DFT results

Experiment gives unstrained CdF2 (Fm-3m) a smallest direct gap of 8.7 eV.
Q: What does WC give for fluorite CdF2 (Fm-3m) (-1.2% biaxial strain in the (001) plane)?
A: The calculated minimum direct band gap is 3.424 eV.

Q: What does SevenNet-l3i5 (machine-learned potential) give for rhombohedral MoTaCSi (R3m)?
A: The bulk modulus B is 192 GPa.

Q: What does PBEsol give for rhombohedral aluminum trifluoride (+2% equibiaxial strain in (0001))?
A: The strain perpendicular to the (0001) plane is -0.546 %.

Task: estimate the MACE-MPA-0 (machine-learned potential) result for monoclinic YGaAlN3 (Cm).
Answer: ΔEf -1.16 eV per atom

Q: What does PBEsol give for TaSiGe2 (P-4m2)?
A: The ΔEf is 0.69 eV per atom.

Task: estimate the PBE result for InGaPAs (R3m) (on the lattice of InGaPSb).
Answer: G_Hill 30.14 GPa, E_VRH 69.26 GPa, c11 75.97 GPa, c12 13.39 GPa, c13 8.41 GPa and c33 83.50 GPa

Q: What does PBEsol give for cubic Sr2HfFeO6 (Fm-3m)?
A: The ΔEf is -2.78 eV per atom.

In experiments on MnRuAs (P-62m), the saturation moment per atom is 1.32 μB (powder, saturation magnetization).
Task: estimate the PBEsol result for hexagonal MnRuAs (P-62m).
Answer: total magnetic moment per atom 1.32 μB/atom

Task: estimate the PBE+D3(BJ) result for InBNAs (P-6m2).
Answer: c33 21.11 GPa and c44 1.40 GPa

As measured, BaTiO3 (P4mm) has an electron mass of 6.5 m_e (n-type).
Q: What does PBEsol give for tetragonal BaTiO3 (P4mm) (+2.4% biaxial strain in the (110) plane, other dimensions held)?
A: The electron effective mass is 0.67 m0.

Task: estimate the PBE result for rhombohedral SiGe (R-3m).
Answer: softest optical mode frequency at q = 0 (negative if unstable) 84.89 cm-1

Q: What does LAK give for orthorhombic W2In2BC (Amm2)?
A: The DOS near EF (about ±0.2 eV) is 0.396 states/eV per atom.